1. orthorhombic Nb2TiMoSe8 [No. 25]: rev-vdW-DF2 V/N 22 Å³ per atom
2. monoclinic RhSb2 [No. 14]: GGA-PBEsol V/N 22 Å³ per atom; vs lab value: volume 21.58 Å³/atom (diffraction)
3. orthorhombic CSi5 [No. 21], biaxial ε∥ = +4.5%, (010) plane: MS0 V/N 17 Å³ per atom
4. tetragonal Ba2BiPbS6 [No. 123]: DFT-LDA V/N 27 Å³ per atom
5. monoclinic Cs2RbTl3I6 [No. 12]: r²SCAN V/N 50 Å³ per atom
6. CoNiPt2 [P-1]: r²SCAN V/N 13 Å³ per atom
7. hexagonal Mn2Zr3SiSn3 [No. 193]: GGA-PBE V/N 20 Å³ per atom
8. tetragonal BaMg2LaNi [No. 123]: SevenNet-l3i5 (machine-learned potential) V/N 31 Å³ per atom
9. Pt4Cu3AgSb8 [P-3m1]: r²SCAN V/N 21 Å³ per atom
10. RuIrO4 [Cmmm], +1% uniaxial strain along [010]: GGA-PBEsol V/N 11 Å³ per atom
11. orthorhombic Ag5In2 [No. 66]: r2SCAN+rVV10 V/N 19 Å³ per atom
12. rhombohedral RbScTe2 [No. 166]: PET-OMat-S (machine-learned potential) V/N 35 Å³ per atom
13. tetragonal LiMgAsO4 [No. 82]: TM V/N 13 Å³ per atom
14. tetragonal MnCoIn [No. 107]: DFT-LDA V/N 14 Å³ per atom
15. cubic PuS [No. 221]: SevenNet-l3i5 (machine-learned potential) V/N 22 Å³ per atom; vs lab value: PuS (Fm-3m): volume 21.27 Å³/atom (diffraction)
16. Sc2Se3 [Fddd]: BEEF-vdW V/N 25 Å³ per atom
17. rhombohedral Pb3Mg2Se5 [No. 166], biaxial ε∥ = +1%, (11-20) plane: MACE-MPA-0 (machine-learned potential) V/N 27 Å³ per atom
18. rhombohedral Ag3Cu3Sn2 [No. 160], external pressure of 1.5 GPa: r²SCAN V/N 16 Å³ per atom
19. orthorhombic Lu2Cu2SrPbS6 [No. 38], -0.75% uniaxial deformation along [100]: GGA-PBEsol V/N 20 Å³ per atom
20. rhombohedral Ag2O [No. 166]: r2SCAN+D3(BJ) V/N 14 Å³ per atom; vs lab value: Ag2O (Pn-3m): volume 17.98 Å³/atom (diffraction)
21. C5H5Cl3Zr [P21/m], at 1.5 GPa: PET-OMat-S+D3(BJ) (machine-learned potential) V/N 13 Å³ per atom
22. Cs2KRhCl6 [Fm-3m]: GGA-PBEsol V/N 29 Å³ per atom
23. rhombohedral RhCo4NiGa2 [No. 166]: GGA-PBEsol V/N 12 Å³ per atom
24. orthorhombic MoRu3 [No. 25]: r²SCAN V/N 14 Å³ per atom